Calculated properties

crystal, space group, system, method, remark, result, experimental value
LiAlS2, I-42d, -, PET-MAD-S 1.6 (machine-learned potential), -, bulk modulus 47 GPa, -
Sc5CO5, C2/m, "neutral O vacancy (site 1 of 3), 33-atom cell, from the pure elements", TM, doubtful: it includes the strain energy of another functional's geometry, formation energy 6.96 eV, -
RhNiSi2, #99, "substitutional Cu on the Ni site (Cu_Ni), 1 out of 8", SOGGA, doubtful: it includes the strain energy of another functional's geometry, substitution energy 0.73 eV, -
WSi5C6, #25, "neutral W monovacancy (V_W), 48 atoms per supercell, pure elements as reference", DFT (PBEsol), -, formation energy 2.16 eV, -
TiRhCuSn, #216, "(110) surface plane, 8.8 Å thick film", optB88-vdW, doubtful: it includes the strain energy of another functional's geometry, surface energy 1.22 J/m2, -
ordered K0.5Na0.5MgP, #99, "neutral P monovacancy (V_P) (site 1 of 2), cell size N_atoms = 24", HSE06 hybrid DFT, "doubtful: the k-mesh, or the interpolation on it, may be too coarse", calculated widest gap near the Fermi level 0.804 eV; net spin moment of the cell 0.500 μB; largest spin moment on one atom 0.011 μB, -
SrAu2Al2, #139, -, r2SCAN+SOC, -, density of states within about 0.2 eV of the Fermi level 0.471 states/eV per atom, -
Mo6CoPt, #123, "neutral Mo monovacancy (V_Mo) (next to 8 Mo and 4 Pt), 32 atoms per supercell, pure elements as reference", r2SCAN meta-GGA, -, formation energy 1.97 eV, -
Lu2Ni2In, #127, "(100) surface plane, 7.2 Å thick film", HISS+SOC, doubtful, density of states within about 0.2 eV of the Fermi level 0.439 states/eV per atom, -
ZrGa2Al, #119, -, v2-sregTM, -, density of states within about 0.4 eV of the Fermi level 0.305 states/eV per atom, -
Na2Pb2S3, P-1, "Sb substituting for Pb, 1 in 10", HSE06 hybrid DFT, doubtful: it includes the strain energy of another functional's geometry, substitution energy 1.58 eV, -
Co2ZrSi2, #139, "substitutional Pt on the Co site (Pt_Co), 1 out of 10", DFT (PBEsol), -, density of states within about 0.4 eV of the Fermi level 0.566 states/eV per atom, -
BaPt4In, #216, "substitutional Cs on the Ba site (Cs_Ba), 1 out of 4", DFT (PBEsol), -, lattice constant a 7.735 Å; mean distance from the doped site to its 16 nearest neighbours 3.249 Å; change in volume per atom 0.407 %, -
ordered LaCr2Si0.5Ge1.5C, #107, -, r2SCAN meta-GGA, doubtful: it includes the strain energy of another functional's geometry, energy of mixing from LaCr2Si2C and LaCr2Ge2C in the P4/mmm structure 2.217 meV/atom, -
Ba2Ag2CoO2Se2, #139, -, HSE06 hybrid DFT, doubtful, calculated band gap 1.02 eV, band gap 1.49 eV (optical)
MnFe2Al, #139, "substitutional Co on the Al site (Co_Al), 1 out of 8", DFT (PBEsol), "doubtful: the moment doesn't fit the electron count, so bands are partly filled on this k-mesh", net spin moment of the cell 4.175 μB; largest spin moment on one atom 2.191 μB, -
InBiO4, #13, "substitutional N on the O site (N_O) (next to 2 Bi and 1 In), 1 out of 16", r2SCAN meta-GGA, -, lattice constant a 4.932 Å; lattice constant b 5.923 Å; lattice constant c 5.428 Å; mean distance from the doped site to its 3 nearest neighbours 2.201 Å; change in volume per atom 1.159 %, -
YTaAl, #129, "(100) surface plane, 6.1 Å thick film", HSE12, -, calculated band gap 0.00 eV, -
Na2TiO3, #15, -, r2SCAN meta-GGA, -, formation energy -2.71 eV/atom, Na2TiO3 (phase not stated): formation enthalpy -380 kcal/mol (298 K)
SrAgCrTe3, #11, "(001) surface plane, 9.4 Å thick film", HSE06 hybrid DFT, -, magnetic moment 0.50 μB/atom, -
Ta4MoRuC2N4, #8, -, HSE06 hybrid DFT, -, calculated band gap 0.00 eV, -
MgZnSiO4, C2/m, "neutral Si vacancy, 28-atom cell, from the pure elements", HSE06 hybrid DFT, doubtful: it includes the strain energy of another functional's geometry, formation energy 13.91 eV, -
MgSb4Te7, P-3m1, -, r2SCAN+D3(BJ), -, lattice constant a 4.276 Å; lattice constant c 24.03 Å, -
GeSi2, Fmmm, "neutral Si vacancy (site 3 of 3), 60-atom cell", HSE06 hybrid DFT, -, calculated widest gap near the Fermi level 0.221 eV; calculated gap between filled and empty levels 0.000 eV, -